HSE gives WTiMo2Te8 (tungsten titanium molybdenum telluride) in Pmm2 (remark: doubtful: it includes the strain energy of another functional's geometry) a formation energy of -0.34 eV per atom.
PET-MAD-S 1.6 (machine-learned potential) predicts that CsZnSb in P63/mmc (remark: without LO-TO splitting) has a highest zone-center phonon frequency of 197 cm⁻¹.
optPBE-vdW gives SrCaAu2 in Fm-3m a density of states within about 0.2 eV of the Fermi level of 0.728 states/eV per atom and a mean Fermi velocity of 6.210 10⁵ m/s.
GGA-PBEsol predicts that Ca<sub>2</sub>PF in Pmmn, No. 59 (+3% (001) biaxial strain, out-of-plane dimension fixed) has a lowest optical phonon at the zone centre (negative if imaginary) of 81.80 cm⁻¹.
GGA-PBEsol predicts that La2Co2GeSi in P4mm (remark: without LO-TO splitting) has a highest zone-center phonon frequency of 347 cm⁻¹.
r²SCAN predicts that Tl<sub>3</sub>H<sub>2</sub>F in I4/mmm, No. 139 (with the lattice vectors of K<sub>3</sub>H<sub>2</sub>F) has a density of states within about 0.2 eV of the Fermi level of 0.106 states/eV per atom.
SevenNet-l3i5 (machine-learned potential) predicts that Sc<sub>6</sub>Se<sub>5</sub>S in P-62m, No. 189 has a shear modulus (Hill average) of 34.48 GPa, a Young's modulus (Hill average) of 90.77 GPa, a highest zone-centre vibration of the computed cell of 296.8 cm⁻¹, an energy of mixing from ScS and ScSe in the P63/mmc structure of -4.042 meV/atom, a Poisson's ratio (Hill average) of 0.316 and a longitudinal speed of sound in a polycrystal of 5.209 km/s.
GGA-PBEsol predicts that PdCuIn<sub>2</sub> in P4/mmm, No. 123 has a calculated band gap of 0.00 eV.
MACE-MPA-0 (machine-learned potential) gives Na<sub>2</sub>CuAsSe<sub>4</sub> in I-42m, No. 121 a lowest optical phonon at the zone centre (negative if imaginary) of 59.86 cm⁻¹.
r²SCAN predicts that zinc-blende AlAs in F-43m (-1% biaxial strain in the (111) plane) has a volume of 22.5 Å³ per atom. As measured, unstrained AlAs (F-43m) has a volume of 22.67 Å³/atom (diffraction).
PET-OMAD-S (machine-learned potential) gives Nb<sub>2</sub>Ti<sub>2</sub>C<sub>3</sub> in R3m, No. 160 an elastic constant C44 of 53.58 GPa, a Poisson's ratio (Hill average) of 0.325, a longitudinal speed of sound in a polycrystal of 7.160 km/s, a transverse speed of sound in a polycrystal of 3.648 km/s and an elastic Debye temperature of 535.0 K.
r²SCAN predicts that manganese(II) carbodiimide in P-6m2, No. 187 has a volume of 11.4 Å³ per atom.
r²SCAN predicts that CaB2HfO6 in R-3c (-1.2% biaxial strain in the (0001) plane) has an energy relative to the unstrained cell of 2.685 meV/atom and a mean in-plane stress, positive in tension of -3.184 GPa.
HSE predicts that bromellite (beryllia) (+1.8% shear, axes [0001] and [1-100]) has a calculated smallest direct gap of 9.486 eV. Experiment gives unstrained BeO (P63mc) a band gap of 10.4 eV.
LDA predicts that V3GaO8 in Cm has a largest spin moment on one atom of 0.989 μB.
HSE predicts that MgHfPd<sub>2</sub> in P4/mmm, No. 123 has a density of states within about 0.2 eV of the Fermi level of 0.414 states/eV per atom and a mean Fermi velocity of 7.795 10⁵ m/s.
PBE0 predicts that BeMgSn<sub>2</sub>As<sub>4</sub> in I-42m, No. 121 has a calculated band gap of 1.50 eV.
GGA-PBEsol gives Ti<sub>7</sub>MnGe<sub>4</sub> in C2/m, No. 12 (+1.6% (001) biaxial strain, out-of-plane dimension fixed) a density of states within about 0.4 eV of the Fermi level of 0.755 states/eV per atom, an energy relative to the unstrained cell of 9.042 meV/atom and a mean in-plane stress, positive in tension of 5.687 GPa.
HSE predicts that dizinc titanate in Imma, No. 74 has a formation energy of -2.23 eV per atom. In experiments on Zn2TiO4 (Fd-3m), the formation enthalpy is -393.1 kcal/mol (298 K).
r²SCAN predicts that AgBSe<sub>2</sub> in C2/m, No. 12 has a density of states within about 0.2 eV of the Fermi level of 0.297 states/eV per atom.
GGA-PBEsol gives IrPd<sub>3</sub> in Pm-3m, No. 221 a formation energy of 0.14 eV per atom.
HSE gives Ta<sub>2</sub>NbAsB<sub>2</sub> in Amm2, No. 38 a calculated band gap of 0.00 eV.
r²SCAN predicts that SnSi<sub>3</sub> in Pmma, No. 51 ([001] axis strained uniaxially by -2%) has a density of states within about 0.2 eV of the Fermi level of 0.091 states/eV per atom, an energy relative to the unstrained cell of 2.971 meV/atom and a uniaxial stress, positive in tension of -2.010 GPa.
r²SCAN predicts that IrAg<sub>5</sub> in Cmmm, No. 65 has a volume of 16.6 Å³ per atom.